Simulation summary

Q: What does HSE06 give for wurtzite BeO [P63mc] (at 4 GPa)?
A: The calculated band gap is 9.7 eV.
In experiments on BeO (wurtzite, P63mc) at ambient pressure, the band gap is 10.6 eV.

Task: estimate the HSE06 result for Sc4Ru3In [P4/mmm].
Answer: calculated band gap 0.0 eV

Q: What does HSE06 give for Na$_2$BaSnCl$_6$ [R3, rhombohedral]?
A: The calculated band gap is 4.8 eV.

Task: estimate the SCAN result for MgLaIr$_2$Ge$_2$ [P$\bar{3}$m1, trigonal].
Answer: calculated band gap 0.0 eV